MnPd (P4/mmm, #123), +0.75% strain applied along the [001] axis | DFT (PBEsol) | net magnetic moment μ: 0.00 Bohr magnetons per atom
TiPtCo2 (P21/m, #11) | r2SCAN+rVV10 | net magnetic moment μ: 0.67 Bohr magnetons per atom
Ni4P2O9 (Pnma) | TM | net magnetic moment μ: 0.53 Bohr magnetons per atom
FePd8 (I4/mmm, #139), ferromagnetic (001) sheets with alternating magnetization | DFT (PBEsol) | net magnetic moment μ: 0.00 Bohr magnetons per atom
CoAg (R-3m), at 8 GPa | r2SCAN meta-GGA | net magnetic moment μ: 0.93 Bohr magnetons per atom
CuAs2O4 (P42/mbc), -0.75% biaxial strain in the (110) plane | rev-vdW-DF2 | net magnetic moment μ: 0.14 Bohr magnetons per atom; vs lab value: unstrained CuAs2O4 (tetragonal trippkeite (schafarzikite type), P42/mbc): saturation moment per atom = 0.15 μB (1.85 K, SQUID magnetization)
double perovskite Ba2MnWO6 | HSE06 hybrid DFT (remark: not the ground state) | net magnetic moment μ: 0.50 Bohr magnetons per atom
BaMoSe3 (P63/mmc, #194), at 4 GPa | r2SCAN+SOC | net magnetic moment μ: 0.28 Bohr magnetons per atom
AgCuFe2O4 (P-6m2, #187) | SCAN+rVV10 | net magnetic moment μ: 1.25 Bohr magnetons per atom
Rb5RhTeO2 (P4/mmm), on the lattice of Rb5RhSeO2 | r2SCAN meta-GGA | net magnetic moment μ: 0.22 Bohr magnetons per atom
Ti2Co3Al (P4/mmm, #123), ε_biax = -1.5% in the (001) plane | DFT (PBEsol) | net magnetic moment μ: 0.25 Bohr magnetons per atom
ScAgCu2F8 (I-4, #82) | LDA+U (remark: doubtful) | net magnetic moment μ: 0.00 Bohr magnetons per atom
Fe10InSn (C2/m) | mBEEF | net magnetic moment μ: 2.17 Bohr magnetons per atom
VPd5Te (P4/mmm, #123), +1.5% strain along the [001] axis, no transverse cell relaxation | DFT (PBEsol) | net magnetic moment μ: 0.00 Bohr magnetons per atom
PbMn2SeTe2 (P3m1, #156) | DFT-LDA (remark: not the ground state) | net magnetic moment μ: 1.65 Bohr magnetons per atom
GdSbO4 (I41/a) | HSE12 | net magnetic moment μ: 1.17 Bohr magnetons per atom
RuAg3Co2 (P3m1, #156), with the lattice vectors of RuNi3Co2 | rSCAN (remark: doubtful) | net magnetic moment μ: 0.07 Bohr magnetons per atom
NpBi2 (Cmce) | r2SCAN meta-GGA | net magnetic moment μ: 1.29 Bohr magnetons per atom
TiHg (P4/nmm) | optB86b-vdW | net magnetic moment μ: 0.17 Bohr magnetons per atom
Na2MnSnS4 (I-4), on the lattice of Na2MnSnSe4 | r2SCAN meta-GGA | net magnetic moment μ: 0.00 Bohr magnetons per atom
Cs2MoI3Br3 (P-3m1, #164), (0001) in-plane biaxial strain of +2%, no out-of-plane cell relaxation | HSE06 hybrid DFT | net magnetic moment μ: 0.22 Bohr magnetons per atom
Fe3CoPdMn (P3m1) | r2SCAN meta-GGA | net magnetic moment μ: 2.40 Bohr magnetons per atom
K2NaSmCl6 (Fm-3m, #225) | SCAN+rVV10 | net magnetic moment μ: 0.50 Bohr magnetons per atom
V2IrNi2Si4 (P3m1) | vdW-DF-C09 | net magnetic moment μ: 0.16 Bohr magnetons per atom